First-principles data

[rSCAN] Ge₃Si₅C₅Sn₃ in P3m1 (remark: doubtful: it includes the strain energy of another functional's geometry): formation energy = 0.42 eV/atom
[rev-vdW-DF2] CdGeO₂ in Pnma: formation energy = -1.13 eV/atom
[WC] NiAs₂O₆ in P3̄1m: formation energy = -1.08 eV/atom
[DFT (LDA)] half-Heusler TaFeSb: formation energy = -0.33 eV/atom
[MS2] SnSSe, ultrathin sheet: formation energy = -0.45 eV/atom
[PET-OMat-S (machine-learned potential)] Ca₄GeBr₄ in P4̄3m: formation energy = -1.42 eV/atom
[PBE+U] MnAs₃O₉ in P1̄: formation energy = -1.67 eV/atom
[DFT (LDA)] Al₄Se₃Te₃ in P2/m: formation energy = -0.57 eV/atom
[AM05] Zr₂CuAuIn in Cmmm (remark: doubtful: it includes the strain energy of another functional's geometry): formation energy = -0.41 eV/atom
[PET-MAD-S 1.6 (machine-learned potential)] Hf₇Nb₂ in P6̄m2: formation energy = 0.06 eV/atom
[PBE+U] CuMnSe₂O₆ in P2₁/c: formation energy = -1.33 eV/atom
[PET-OMat-S (machine-learned potential)] K₃RbNa₄S₄ in P4̄3m: formation energy = -1.00 eV/atom
[DFT (PBEsol)] BiNbO4 in Pnna: formation energy = -2.17 eV/atom
[DFT (PBE)] Mn₂Cd₂Sn in P4̄: formation energy = 0.39 eV/atom
[vdW-DF-C09] Fe₆AgNi in P6̄m2 (remark: doubtful: it includes the strain energy of another functional's geometry): formation energy = 0.30 eV/atom
[DFT (PBE)] CaIrO3-type Ga2O3 in Cmcm (remark: doubtful: it includes the strain energy of another functional's geometry): formation energy = -1.54 eV/atom; vs measured: Ga2O3 (C2/m): formation enthalpy -1080 kJ/mol (298 K)
[DFT (PBE)] CsCa4AsO3 in P-6m2: formation energy = -1.88 eV/atom
[DFT (PBEsol)] Ga₃InAs₃Sb in Cm: formation energy = -0.22 eV/atom
[DFT (PBEsol)] GaAlO₃ in I4/mcm: formation energy = -2.12 eV/atom
[r2SCAN+D3(BJ)] In₅Ga₃S₈ in P3m1: formation energy = -0.74 eV/atom
[DFT (LDA)] Sn₃Pb₃Si₂ in P3m1: formation energy = 0.23 eV/atom
[rev-vdW-DF2] Sn2SSe in Amm2: formation energy = -0.52 eV/atom
[DFT (PBE)] Hg₆S₂Se₃Te in P3m1 (remark: doubtful: it includes the strain energy of another functional's geometry): formation energy = -0.11 eV/atom
[PBE+D3(BJ)] AgGaS₂ in P6̄m2: formation energy = -0.15 eV/atom; vs measured: AgGaS2 (I-42d): formation enthalpy -302.8 kJ/mol (298 K, EMF)
[DFT (PBEsol)] SnGeSi₂P₄ in I4̄: formation energy = 0.05 eV/atom
[SevenNet-0 (machine-learned potential)] AlB₃N₂As₂ in Pmm2 (remark: doubtful: it includes the strain energy of another functional's geometry): formation energy = -0.03 eV/atom
[PET-OMat-S (machine-learned potential)] TiAlNb₅Ru₇ in Amm2: formation energy = -0.36 eV/atom
[DFT (PBEsol)] Ce₂SnPbO₆ in R3: formation energy = -2.41 eV/atom
[PET-OMat-S (machine-learned potential)] PbSe in Cmcm (remark: doubtful: it includes the strain energy of another functional's geometry): formation energy = -0.52 eV/atom; vs measured: PbSe (Fm-3m): formation enthalpy -102.9 kJ/mol, or -0.5332 eV/atom (298 K)
[SevenNet-0 (machine-learned potential)] Mg₄CuO₅ in I4/mmm: formation energy = -2.27 eV/atom
[DFT (PBE)] Mg₂Pt in P6₂22 (remark: doubtful: it includes the strain energy of another functional's geometry): formation energy = -0.66 eV/atom; vs measured: Mg2Pt (I4/mcm): formation enthalpy -195.6 kJ/mol, or -0.6758 eV/atom (powder, 298 K, solution calorimetry in tin)
[SCAN] 1T-ZrSe₂ in P3̄m1 (remark: doubtful: it includes the strain energy of another functional's geometry): formation energy = -1.55 eV/atom